Calculated properties

formula & space group & functional & result & lab value \\
\hline
tetragonal MgNb$_{2}$Ni$_{3}$Sn$_{3}$ & I$\bar{4}$m2, No. 119 & r2SCAN meta-GGA & ΔE$_{f}$ -0.33 eV atom⁻¹ & - \\
tetragonal lithium hexafluorotitanate (Li$_{2}$TiF$_{6}$) & P4$_{2}$/mnm, No. 136 & GGA-PBE & bulk modulus 47 GPa & - \\
Mg(PO2F2)2·2H2O & P-1 & HSE06+D3 & magnetic moment per atom 0.00 Bohr magnetons per atom & - \\
monoclinic Ca$_{2}$MnTiO$_{6}$ & P2$_{1}$/c, No. 14 & r2SCAN+U & V/N 10.7 Å³ per atom & - \\
tetragonal CsCaSb & P4/nmm, No. 129 & r2SCAN+rVV10 & V/N 42.6 Å³ per atom & - \\
monoclinic Rb$_{3}$ZnP$_{2}$H & Cm, No. 8 & r2SCAN meta-GGA & magnetic moment per atom 0.00 Bohr magnetons per atom & - \\
tetragonal Tl$_{2}$CdF$_{4}$ & I4/mmm, No. 139 & HSEsol & calculated energy gap 4.04 eV & - \\
orthorhombic NaCdSb & Pnma, No. 62 & HSE06 hybrid DFT & calculated smallest direct gap 0.62 eV & - \\
triclinic Hg$_{7}$Ga$_{11}$Ge$_{7}$P$_{25}$ & P1, No. 1 & r2SCAN meta-GGA & signed distance to the hull of all other phases (positive above) 17 meV atom⁻¹; crystal binding energy relative to isolated atoms 3.15 eV atom⁻¹ & - \\
cubic K$_{2}$LiFeH$_{6}$ & Fm$\bar{3}$m, No. 225 & r2SCAN meta-GGA & ΔE$_{f}$ -0.19 eV atom⁻¹ & - \\
Al2BAs3 & Cmc21 & HSEsol & magnetic moment per atom 0.00 Bohr magnetons per atom & - \\
orthorhombic Mn$_{2}$O$_{3}$(OH) & Pmc2$_{1}$, No. 26 & r2SCAN meta-GGA & ΔE$_{f}$ -1.83 eV atom⁻¹ & - \\
Ta₃CsS₆ & P-62m & r2SCAN+rVV10 & magnetic moment per atom 0.03 Bohr magnetons per atom & - \\
rhombohedral Fe$_{5}$Nb$_{2}$O$_{12}$ & R3, No. 146 & r2SCAN+rVV10 & calculated energy gap 0.24 eV & - \\
tetragonal KPaUO$_{6}$ & P4/nmm, No. 129 & r2SCAN+U & ΔE$_{f}$ -3.34 eV atom⁻¹ & - \\
AgAcSe2 & R-3m & r2SCAN+rVV10 & magnetic moment per atom 0.00 Bohr magnetons per atom & - \\
trigonal SrHgF$_{3}$ & P$\bar{3}$m1, No. 164 & r2SCAN meta-GGA & volumetric mass density 6.38 g/cm³; signed distance to the hull of all other phases (positive above) 39 meV atom⁻¹; crystal binding energy relative to isolated atoms 4.03 eV atom⁻¹ & - \\
monoclinic tungsten(IV) oxide & - & r2SCAN meta-GGA & ΔE$_{f}$ -2.10 eV atom⁻¹ & formation enthalpy -570 kJ/mol, or -1.97 eV/atom (298 K) \\
orthorhombic Na$_{2}$PtO$_{2}$ & Immm, No. 71 & GGA-PBE & magnetic moment per atom 0.00 Bohr magnetons per atom & - \\
monoclinic iron titanium trioxide (FeTiO$_{3}$) & Cc, No. 9 & r2SCANh & V/N 10.3 Å³ per atom & FeTiO3 (R-3): volume 10.53 Å³/atom (diffraction) \\
monoclinic Sr$_{2}$SbF$_{7}$ & C2/c, No. 15 & GGA-PBE & V/N 16.9 Å³ per atom & - \\
monoclinic TiGeBr$_{6}$ & C2, No. 5 & HSE06+D3 & ΔE$_{f}$ -1.00 eV atom⁻¹ & - \\
Ag2Se & Pbcm & r2SCAN+D4 & volumetric mass density 7.72 g/cm³ & Ag2Se (P212121): density 8 g/cm³ \\
cubic TaOs$_{2}$Be & Fm$\bar{3}$m, No. 225 & GGA-PBE & ΔE$_{f}$ -0.19 eV atom⁻¹ & - \\